Calculated properties

- Sr2PdO3 [Immm]: WC (remark: doubtful: the gap is so narrow that the bands may be crossed or inverted) calculated minimum direct band gap 0.463 eV
- K4AgAuBi2 [C2/m], -1% biaxial strain in the (100) plane: r2SCAN calculated minimum direct band gap 1.489 eV
- ordered Si0.5Sn0.5 [P3m1]: HSE06 calculated minimum direct band gap 0.801 eV
- Sc4InN5 [Immm], -1.2% uniaxial strain along [001]: r2SCAN calculated minimum direct band gap 1.259 eV
- Si3CO8 [Cmmm]: HSE06@PBE calculated minimum direct band gap 4.138 eV
- SiS2-type beryllium chloride, (100) plane strained biaxially by +1%: rVV10 calculated minimum direct band gap 6.357 eV
- InGa3Se2S2 [P3m1], at 4 GPa: revTPSS calculated minimum direct band gap 1.271 eV
- Al2O3 (aluminum oxide) [C2/m], at p = 7.5 GPa: HSE06@PBE calculated minimum direct band gap 7.171 eV; vs observed: Al2O3 (R-3c) at ambient pressure: band gap = 8.8 eV
- AlBN2 [P-4m2], shear strain of +1.2% between the [100] and [001] directions: PBE calculated minimum direct band gap 3.061 eV
- CdHgCl2Br2 [P21/m]: HSE06@PBE calculated minimum direct band gap 3.200 eV
- GaAlB2N4 [Cm]: LDA calculated minimum direct band gap 4.003 eV
- Li4MgGeO4 [C2/m], at p = 7.5 GPa: LAK calculated minimum direct band gap 2.328 eV
- InPS2Te2 [C2], -3% biaxial strain in the (001) plane, other dimensions held: HSE06@PBE (remark: doubtful: the step to a band edge, which was taken from another method's bands, may not hold here) calculated minimum direct band gap 0.899 eV
- Na2TeO3 (disodium tellurite) [Pma2]: rVV10 calculated minimum direct band gap 3.033 eV
- PbCdF4 [P4/mmm], under uniaxial strain of -1.5% in the [110] direction: PBEsol calculated minimum direct band gap 3.441 eV
- In3B3P4As2 [Cm]: PBE (remark: doubtful: the gap is so narrow that the bands may be crossed or inverted) calculated minimum direct band gap 0.059 eV
- MgSiN2 (magnesium silicon nitride) [R3m]: HSEsol calculated minimum direct band gap 2.811 eV; vs observed: MgSiN2 (Pna21): smallest direct gap = 6.35 eV (film, optical transmittance)
- ordered In0.6Ga0.4P [I-4m2], under uniaxial strain of +2.4% in the [100] direction: PBEsol calculated minimum direct band gap 0.484 eV
- spinel MgGa2O4 [Fd-3m]: PBE calculated minimum direct band gap 2.901 eV
- α-aluminium arsenate, cell parameters taken from AlPO4: PBEsol calculated minimum direct band gap 3.949 eV
- ordered Si0.5Ge0.5 [Cm], biaxially strained by +3% in the (001) plane, cell otherwise fixed: HSE06 calculated minimum direct band gap 0.922 eV
- Zn6Te5Se [P31m]: HSE06@PBE calculated minimum direct band gap 1.942 eV
- diamond cubic silicon [Fd-3m]: GW (G₀W₀@PBE) calculated minimum direct band gap 3.176 eV; vs observed: smallest direct gap = 3.4 eV (298 K, at Γ)
- OsGa3 [P42/mnm]: r2SCAN calculated minimum direct band gap 1.100 eV